DFT results

Task: estimate the DFT (PBE) result for neutral antisite Zr on the Ge sublattice (Zr<sub>Ge</sub>) (site 1 of 2) in ordered Hf<sub>0.5</sub>Zr<sub>0.5</sub>GeO<sub>4</sub> [I-4, No. 82] (cell size N<sub>atoms</sub> = 24).
Answer: mean outward shift of the defect site's first shell of neighbours 0.186 Å and largest shift of a host atom 0.190 Å

Q: What does r2SCAN meta-GGA give for ordered Hf<sub>0.5</sub>Ti<sub>0.5</sub>O<sub>2</sub>(001) [C2/m, No. 12] (6.5 Å thick layer)?
A: The surface energy is 0.68 J/m².

Q: What does HSE06@PBE give for an O-on-F substitution (O<sub>F</sub>) in alpha-quartz-type beryllium difluoride (1 out of 18)?
A: The calculated widest gap near the Fermi level is 5.101 eV, the calculated gap between filled and empty levels is 4.000 eV, the net spin moment of the cell is 1 μB and the largest spin moment on one atom is 0.515 μB.

Task: estimate the DFT (PBEsol) result for α-elemental iron(001) (4.2 Å thick layer).
Answer: net magnetic moment 2.74 μB per atom

Task: estimate the PBE+D3(BJ) result for a sheet of Nb3Br8 [R-3m] (1 layer).
Answer: work function 4.37 eV

Q: What does PBEsol+D3(BJ)-ATM give for a sheet of WSSe [R3m, No. 160] (1L) (remark: doubtful)?
A: The ionization potential is 5.08 eV.

Q: What does vdW-DF-C09 give for a sheet of InGaSe2 [P3m1] (1 layer) (remark: doubtful)?
A: The electron affinity is 4.25 eV.

Task: estimate the DFT-LDA result for SnBiSbTe<sub>4</sub> [R3m, No. 160].
Answer: bulk modulus 43 GPa

Task: estimate the r2SCAN meta-GGA result for ordered YSc<sub>0.5</sub>In<sub>0.5</sub>N<sub>2</sub>(100) [I-4m2, No. 119] (9.6 Å thick layer).
Answer: ionization potential 3.70 eV

Q: What does DFT (PBEsol) give for a neutral Cd vacancy (next to 3 S and 1 Se) in Cd2SSe [P3m1] (36-atom cell)?
A: The mean outward shift of the defect site's first shell of neighbours is -0.118 Å and the largest shift of a host atom is 0.289 Å.

Task: estimate the PET-OMat-S+D3(BJ) (machine-learned potential) result for a neutral vacancy on the Te sublattice (V<sub>Te</sub>) in ordered Cs<sub>2</sub>Hg<sub>0.5</sub>Cd<sub>0.5</sub>Te [R-3m, No. 166] (biaxially strained by -2% in the (0001) plane ({111} in cubic notation), cell of 32 atoms, elemental reference states).
Answer: formation energy 3.08 eV

Q: What does PET-OMAD-S (machine-learned potential) give for a neutral native Ag interstitial (Ag<sub>i</sub>) in silver tetrathioarsenate [P-43m, No. 215] (32-atom supercell, referenced to the pure elements)?
A: The formation energy is 0.78 eV.

Task: estimate the DFT (PBEsol) result for Cd<sub>3</sub>Hg<sub>3</sub>S<sub>3</sub>TeSe<sub>2</sub>(10-10) [P31m, No. 157] (6.4 Å thick layer).
Answer: electron affinity 4.24 eV

Task: estimate the DFT (PBEsol) result for a sheet of ordered PbSe<sub>0.5</sub>S<sub>0.5</sub>.
Answer: mean distance to the nearest neighbour 2.732 Å, height between the outermost atoms 2.854 Å, lattice constant a 6.018 Å, lattice constant b 6.019 Å, mean distance from Se to its 5 nearest neighbours 2.969 Å and mean distance from S to its 5 nearest neighbours 2.941 Å

Task: estimate the PBE+D3 result for a neutral As vacancy (next to 2 Al, 1 Ga and 1 In) in InGaAlAs3 [Cm] (36-atom cell) (remark: doubtful: the moment doesn't fit the electron count, so bands are partly filled on this k-mesh).
Answer: net spin moment of the cell 0.575 μB and largest spin moment on one atom 0.169 μB

Task: estimate the DFT (PBEsol) result for Th2Al [I4/mcm].
Answer: formation energy -0.21 eV per atom

Task: estimate the DFT (PBE) result for ordered Sn<sub>0.25</sub>Ge<sub>0.75</sub>(11-20) [R3m, No. 160] (H-terminated 4.2 Å slab).
Answer: electron affinity 3.41 eV

Q: What does r2SCAN meta-GGA give for Cs substituting for Ba in BaB6 [Pm-3m] (1 in 4)?
A: The lattice constant a is 4.287 Å, the mean distance from the doped site to its 24 nearest neighbours is 3.156 Å and the change in volume per atom is 1.307 %.

Task: estimate the DFT (PBEsol) result for Ge7Sn [P3m1].
Answer: lattice constant a 4.090 Å and lattice constant c 13.41 Å

Q: What does LAK give for ordered Ta<sub>0.5</sub>Nb<sub>0.5</sub>C [P4/mmm, No. 123]?
A: The density of states within about 0.4 eV of the Fermi level is 0.321 states/eV per atom and the energy of mixing from TaC and NbC in the Fm-3m structure is -3.725 meV/atom.

Q: What does DFT (PBEsol) give for ordered Hf<sub>0.5</sub>Zr<sub>0.5</sub>N(110) [P4/mmm, No. 123] (11.3 Å thick layer)?
A: The density of states within about 0.2 eV of the Fermi level is 0.316 states/eV per atom.

Task: estimate the DFT (PBE) result for cobalt ditelluride(010) [Pnnm, No. 58] (15.5 Å thick layer).
Answer: density of states within about 0.2 eV of the Fermi level 0.524 states/eV per atom

Task: estimate the SevenNet-l3i5+D3(BJ) (machine-learned potential) result for a neutral vacancy on the Ti sublattice (V<sub>Ti</sub>) in titania-II (O-rich limit, 24-atom supercell).
Answer: formation energy 5.90 eV

Task: estimate the LAK result for ZnCl2 [Pna21] (remark: doubtful: it includes the strain energy of another functional's geometry).
Answer: formation energy -1.52 eV per atom
In experiments on it, the formation enthalpy is -415.1 kJ/mol (at 298 K).

Task: estimate the PET-OMAD-S (machine-learned potential) result for CuPt-ordered Al<sub>0.5</sub>Ga<sub>0.5</sub>As(11-20) [R3m, No. 160] (6.0 Å thick layer).
Answer: surface energy 0.73 J/m²

Task: estimate the DFT (PBE) result for a neutral vacancy on the Hf sublattice (V<sub>Hf</sub>) (site 1 of 2) in ordered Hf<sub>0.75</sub>Zr<sub>0.25</sub>N [Cmmm, No. 65] (cell size N<sub>atoms</sub> = 32).
Answer: mean outward shift of the defect site's first shell of neighbours 0.088 Å and largest shift of a host atom 0.103 Å

Task: estimate the PBE+D3 result for ordered In<sub>0.5</sub>Ga<sub>0.5</sub>As<sub>0.5</sub>Sb<sub>0.5</sub>(11-20) [P3m1, No. 156] (6.4 Å thick layer).
Answer: electron affinity 4.50 eV

Task: estimate the RPBE result for a neutral Cu interstitial in Li6ZnCl8 [Fm-3m] (30-atom cell) (remark: doubtful).
Answer: net spin moment of the cell 0.111 μB and largest spin moment on one atom 0.044 μB

Q: What does PBE+D3 give for a sheet of ordered GaTe<sub>0.5</sub>Se<sub>0.5</sub> [R3m, No. 160] (N = 2 layers) (remark: doubtful)?
A: The ionization potential is 5.47 eV.

Task: estimate the DFT (PBE) result for MnAl<sub>2</sub>Te<sub>4</sub> [I-42m, No. 121].
Answer: lattice constant a 5.986 Å and lattice constant c 12.57 Å

Task: estimate the PET-OMat-S (machine-learned potential) result for neutral antisite Al on the Sb sublattice (Al<sub>Sb</sub>) in Al<sub>3</sub>As<sub>2</sub>Sb [I-4m2, No. 119] (30-atom supercell, referenced to the pure elements).
Answer: formation energy 2.18 eV

Task: estimate the DFT (PBEsol) result for TaNb2CN2 [Imm2].
Answer: formation energy -1.04 eV per atom